{"formula": "Li4OBr2", "sg": "I4/mmm", "case": "+2.25% uniaxial strain along [110], other dimensions held", "xc": "HSE", "lowest optical phonon at the zone centre (negative if imaginary) [cm⁻¹]": 77.06}
{"formula": "In7N3As3Sb", "sg": "Imm2", "case": "-0.8% uniaxial strain along [001]", "xc": "PET-OMAD-S (machine-learned potential)", "lowest optical phonon at the zone centre (negative if imaginary) [cm⁻¹]": 28.97}
{"formula": "tetragonal Ir₃In₂Al", "sg": "#123", "case": "+3.6% biaxial strain in the (001) plane, other dimensions held", "xc": "PET-OMat-S (machine-learned potential)", "lowest optical phonon at the zone centre (negative if imaginary) [cm⁻¹]": 39.89}
{"formula": "CdCN2", "sg": "R-3m", "case": "+2.4% shear strain between [11-20] and [1-100]", "xc": "GGA-PBEsol", "lowest optical phonon at the zone centre (negative if imaginary) [cm⁻¹]": 186.8, "mean electronic relative permittivity": 4.565, "long-wavelength refractive index (mean over directions)": 2.137}
{"formula": "monoclinic magnesium hafnate", "sg": "#12", "xc": "r²SCAN", "lowest optical phonon at the zone centre (negative if imaginary) [cm⁻¹]": 63.63, "mean electronic relative permittivity": 3.602, "long-wavelength refractive index (mean over directions)": 1.898}
{"formula": "LiBaSb", "sg": "P-6m2", "case": "on the lattice of LiBaAs", "xc": "PET-MAD-S 1.6 (machine-learned potential)", "lowest optical phonon at the zone centre (negative if imaginary) [cm⁻¹]": 107.8}
{"formula": "trigonal selenium", "observed": "thermal conductivity 2.04 W/(m K) (hexagonal, 298 K), thermal conductivity 4.52 W/(m K) (along c, 300 K, compiled reference value)", "xc": "r²SCAN+D3(BJ)", "lowest optical phonon at the zone centre (negative if imaginary) [cm⁻¹]": 107.1, "mean lattice thermal conductivity at 300 K [W/(m K)]": 2.042, "lattice thermal conductivity along the c axis at 300 K [W/(m K)]": 4.514, "mean lattice thermal conductivity at 300 K with a single isotope of each element [W/(m K)]": 2.079}
{"formula": "orthorhombic YRu₂RhB₂", "sg": "#65", "xc": "GGA-PBEsol", "lowest optical phonon at the zone centre (negative if imaginary) [cm⁻¹]": 75.16, "electron-phonon coupling constant λ": 0.596, "electrons' mean free path at 300 K [nm]": 3.721}